Calculations on Fe$_{2}$AsI (space group P$\bar{6}$m2, hexagonal) with PBEsol (remark: doubtful) yield a lattice constant c of 5.850 Å and a mean distance from the I site to its 6 nearest neighbours of 2.813 Å. With PBEsol, we obtain for TaCo (space group Pm$\bar{3}$m, cubic) (remark: not the ground state) a net moment of 0.84 μB/atom. With PBEsol, we obtain for ordered CrS$_{0.5}$Se$_{0.5}$ (space group P3m1, trigonal) (on the lattice of Mn2SSe) a density of states within about 0.2 eV of the Fermi level of 0.666 states/eV per atom, a mean Fermi velocity of 2.900 10⁵ m/s, a spin polarisation near the Fermi level of 99.99 % and a largest spin moment on one atom of 3.660 μB. Experimentally, GdScO3 (Pnma) has a highest zone-centre phonon of 669 cm⁻¹ (single crystal, polarized Raman scattering at room temperature). Calculations on GdScO$_{3}$ (space group P3m1, trigonal) with SevenNet-0 (machine-learned potential) (remark: without LO-TO splitting) yield a top optical phonon of 559 cm-1. In experiments on W0.5Mo0.5S2 (alloy, P63/mmc), the smallest direct gap is 1.86 eV (300 K, A exciton transition energy, exciton binding not added). With GW (G0W0 from PBEsol), we obtain for ordered W$_{0.5}$Mo$_{0.5}$S$_{2}$ (space group Pm, monoclinic) a calculated smallest direct gap of 1.984 eV. Experimentally, NaBiS2 (alloy, Fm-3m) has a band gap of 1.4 eV (nanostructure, optical absorption). Calculations on NaBiS$_{2}$ (space group R$\bar{3}$m, rhombohedral) with PBE0@PBE yield a calculated smallest direct gap of 2.863 eV. Calculations on InGa$_{4}$AlN$_{6}$ (space group Cm, monoclinic) with PBE yield a mean distance from the In site to its 4 nearest neighbours of 2.157 Å. With rev-vdW-DF2, we obtain for HfNb$_{2}$VC$_{4}$ (space group R3m, rhombohedral) (+0.5% biaxial strain in the (0001) plane) a volume of 11.1 Å³/atom. With MACE-MPA-0 (machine-learned potential), we obtain for CdCu$_{5}$O$_{6}$ (space group Cm, monoclinic) a bulk modulus of 99 GPa. With AM05, we obtain for HfZr2TiO8 (space group Pmm2) a calculated band gap of 2.76 eV. With GLLB-SC, we obtain for ZrSiC$_{2}$ (space group R3m, rhombohedral) a hole mass (harmonic mean over directions) of 0.999 m_e. Experiment gives unstrained NbP (I41md) a highest zone-centre phonon of 391 cm⁻¹ (single crystal, Raman at room temperature). Calculations on NbP (space group I4$_{1}$md, tetragonal) (-0.75% biaxial strain in the (100) plane) with PBEsol (remark: without LO-TO splitting) yield a top optical phonon of 397 cm-1.